Task: estimate the MACE-MPA-0 (machine-learned potential) result for Bi12SnO20 (bismuth tin oxide) in I23 (-3.6% uniaxial strain along [111]).
Answer: volume 17 Å³ per atom

Q: What does SOGGA give for MnCo in Pmma (at 4 GPa)?
A: The volume is 10 Å³ per atom.

Task: estimate the BEEF-vdW result for MgO in Fm-3m (+1.2% biaxial strain in the (110) plane).
Answer: volume 10 Å³ per atom
As measured, unstrained MgO (Fm-3m) has a volume of 9.35 Å³/atom (300 K, diffraction).

Task: estimate the DFT-PBEsol result for NaScTe2 (sodium scandium telluride) in P-3m1.
Answer: volume 28 Å³ per atom

Task: estimate the DFT-PBEsol result for TaIr in P4/mmm.
Answer: volume 16 Å³ per atom
Measurements on TaIr (Pmma) find a volume of 15.47 Å³/atom (diffraction).

Task: estimate the optB86b-vdW result for Ta2WN3 (tantalum tungsten nitride) in Amm2.
Answer: volume 11 Å³ per atom

Task: estimate the DFT-PBEsol result for HgPb2ICl3 in Cm.
Answer: volume 36 Å³ per atom

Task: estimate the PET-OMat-S (machine-learned potential) result for the Hf-Ti-Mo-Ag compound HfTiMoAg in P4mm.
Answer: volume 18 Å³ per atom